SrB2PtO6 (R-3, #148)
functional: DFT-HSE06
theoretical band gap: 4.1 eV

Cs3H2F (Immm, #71)
functional: PBEsol+D3
lowest optical phonon at the zone centre (negative if imaginary): 39.30 cm⁻¹

TmMn2Sn2 (I4/mmm, #139)
functional: LDA+U
density of states within about 0.2 eV of the Fermi level: 1.201 states/eV per atom
spin polarisation near the Fermi level: -57.14 %
largest spin moment on one atom: 2.326 μB

Sc3IrRhPb (I4/mmm)
functional: PET-MAD-S 1.6 (machine-learned potential)
volume: 19 Å³ per atom

ScU3Cu8Si8 (I4mm, #107), under biaxial strain of +4.5% in the (001) plane
functional: DFT (LDA)
net moment: 0.3 μB per atom

Pb4S3Te (C2/m, #12), +0.75% strain applied along the [100] axis
functional: DFT-r2SCAN
remark: doubtful
hole mass (harmonic mean over directions): 0.158 m_e

V4RhPt (F-43m, #216), under biaxial strain of +3.6% in the (001) plane
functional: PET-OMAD-S (machine-learned potential)
volume: 14 Å³ per atom

InAl3NAs3 (Pmm2)
functional: evGW0@r2SCAN
theoretical band gap: 1.1 eV

Si4H8N2S2 (C2/c)
functional: G0W0+BSE
binding energy of the lowest direct exciton: 1.439 eV
energy of the lowest bright exciton: 4.107 eV
refractive index at 589 nm with excitons: 1.870

VCoSi (P-62m, #189)
functional: DFT-PBEsol
volume: 12 Å³ per atom
lab value: VCoSi (Pnma): volume = 12.23 Å³/atom (293 K, diffraction)

ZrSnSSe3, sheet
functional: DFT-HSE06
ionization potential: 6.5 eV

Zn5Ir6Al (Immm, #71), +2% strain applied along the [100] axis
functional: r2SCAN+D3(BJ)-ATM
density of states within about 0.4 eV of the Fermi level: 0.654 states/eV per atom
energy relative to the unstrained cell: 4.766 meV/atom
uniaxial stress, positive in tension: 5.725 GPa

HfAl8 (I4/mmm, #139)
functional: DFT-HSE06
volume: 17 Å³ per atom

PdMn (P4/mmm, #123)
functional: DFT-r2SCAN
volume: 15 Å³ per atom
lab value: volume = 14.84 Å³/atom (diffraction)

CuZn5 (Cmmm), on the lattice of AgZn5
functional: AM05
density of states within about 0.2 eV of the Fermi level: 0.322 states/eV per atom

Sn7Se6Te (C2/m, #12)
functional: PET-OMat-S (machine-learned potential)
volume: 28 Å³ per atom

UAuCu4 (F-43m, #216)
functional: DFT-PBEsol
volume: 14 Å³ per atom

ilmenite-type CaSnO3
functional: DFT-PBEsol
volume: 13 Å³ per atom
lab value: volume = 13.29 Å³/atom (diffraction)

NaYCo4O8 (F-43m, #216), under biaxial strain of -1% in the (001) plane
functional: DFT-PBEsol
volume: 10 Å³ per atom

Ge2ZrSnO6 (P4/mmm, #123)
functional: DFT-HSE06
energy of formation: -1.5 eV per atom

CuGeO3 (R3c, #161)
functional: DFT-r2SCAN
remark: doubtful
mean distance from the Cu site to its 3 nearest neighbours: 2.018 Å

SrIrNi (Imma, #74), +1.6% strain applied along the [100] axis
functional: DFT (LDA)
density of states within about 0.2 eV of the Fermi level: 0.785 states/eV per atom

SrSe2 (C2/c, #15)
functional: DFT-r2SCAN
elastic Debye temperature: 210.8 K

Rb2ZnCdAs2 (P-4m2)
functional: PET-OMat-S (machine-learned potential)
remark: without LO-TO splitting
top optical phonon: 173 cm⁻¹

Ni3AgCuGa3 (Pmm2, #25), under 12 GPa pressure
functional: DFT-PBEsol
volume: 12 Å³ per atom

Ga3Al2As5 (I-4m2, #119)
functional: GW (G0W0@PBE)
remark: doubtful: the k-mesh, or the interpolation on it, may be too coarse
theoretical smallest direct gap: 1.803 eV
lab value: Al0.40Ga0.60As (alloy, F-43m): band gap = 1.92 eV (film, 296 K, band-edge photoluminescence peak energy, composition by AES)

LiAlC4N4 (P-43m, #215)
functional: DFT-HSE06
Poisson's ratio (Hill average): 0.430
longitudinal speed of sound in a polycrystal: 5.326 km/s
transverse speed of sound in a polycrystal: 1.870 km/s
elastic Debye temperature: 229.4 K

VAg6In (P4/mmm)
functional: r2SCAN+rVV10
remark: not the ground state
net moment: 0.4 μB per atom

Ca2PtNiO6 (R-3, #148)
functional: DFT-r2SCAN
remark: doubtful: it includes the strain energy of another functional's geometry
energy of formation: -1.8 eV per atom

SnSi7C2Ge6 (R3m, #160)
functional: DFT-HSE06
remark: doubtful: it includes the strain energy of another functional's geometry
energy of formation: 0.3 eV per atom

MgTaRh2 (P4/mmm, #123)
functional: DFT-HSE06
remark: doubtful: it relaxed to a cell whose proportions differ from the given one's by over 8%
elastic constant C44: 64.85 GPa

CdHgGe2P3As (P1, #1)
functional: DFT-HSE06
theoretical smallest direct gap: 0.959 eV